Compound, Symmetry, System, Functional, Volume per atom [Å^3/atom], measured
Cs3ReO4, I-42m, -, DFT (LDA), 21.9, -
Ag2Zn, I4/mmm, (100) in-plane biaxial strain of +2.4%, hybrid DFT (HSE06), 16.8, -
Zr2Ti2Se3S5, Cm, -, rVV10, 22.6, -
WNb2C3, Amm2, -, DFT-PBEsol, 11.0, -
WO2, R3m, -, r²SCAN+D3(BJ), 11.4, WO2 (P21/c): volume = 11.09 Å³/atom (diffraction)
MgZn3Se3Te, P3m1, -, MACE-MPA-0 (machine-learned potential), 26.1, -
Al2B3As3Sb2, Imm2, -, DFT (r2SCAN), 19.2, -
SrBiBO4, C2/m, -, DFT (r2SCAN), 14.2, -
TaAl2, Cmmm, -, BLYP, 16.9, -
SrLaAgSeTe2, Cmcm, -, HISS+SOC, 30.9, -
TiNbGaC, P-3m1, -, PET-OMat-S (machine-learned potential), 14.3, -
chalcopyrite ZnGeP2, I-42d, -, PBEsol+D3(BJ), 19.6, volume = 20.05 Å³/atom (diffraction)
K2ThCu2S4, C2/m, (100) in-plane biaxial strain of +0.5%, PET-OMat-S (machine-learned potential), 23.6, -
defect chalcopyrite zinc aluminum selenide, -, -, DFT-PBEsol, 23.6, volume = 23.58 Å³/atom (diffraction)
In2Ga3AsBi4, R3m, -, DFT (r2SCAN), 32.7, -
GeBi2Se4, R-3m, under 0.5 GPa, GFN1-xTB (tight binding), 23.7, -
TiAg2In4, P4/mmm, -, DFT (r2SCAN), 21.2, -
SrGa2Te4, Cccm, -, DFT (r2SCAN), 33.8, volume = 32.54 Å³/atom (diffraction)
MnSn, P213, -, PET-OMat-S (machine-learned potential), 18.1, -
Mg2OsRuO8, P2, -, HSE03, 10.8, -
Cs2SnHgI6, R-3, -, PET-OMAD-S (machine-learned potential), 43.0, -
Mg2CdZnO4, P-4m2, under 4 GPa, PET-OMat-S (machine-learned potential), 12.9, -
BaAuIn2Ge, I4mm, -, DFT-PBEsol, 25.2, -
Cs2NiF5, P4/mmm, -3.6% uniaxial strain along [001], DFT (r2SCAN), 20.7, -
AlInSi2O7, C2, -, hybrid DFT (HSE06), 10.7, -
B2PSb, P-4m2, -, DFT (r2SCAN), 14.7, -
YAuOS, R-3m, -, hybrid DFT (HSE06), 17.3, -
2H-NbS2, P63/mmc, +1% uniaxial strain along [11-20], DFT (LDA), 17.7, -
In2B3As2Sb3, R3m, -, DFT (LDA), 20.8, -
Ga4AlP2As3, R3m, -, DFT-PBEsol, 21.7, -
Li3TbBi2, P-3m1, -, DFT (r2SCAN), 22.9, "volume = 22.48 Å³/atom (200 K, diffraction)"
KNa2P, Pmmn, -, DFT-PBEsol, 27.5, -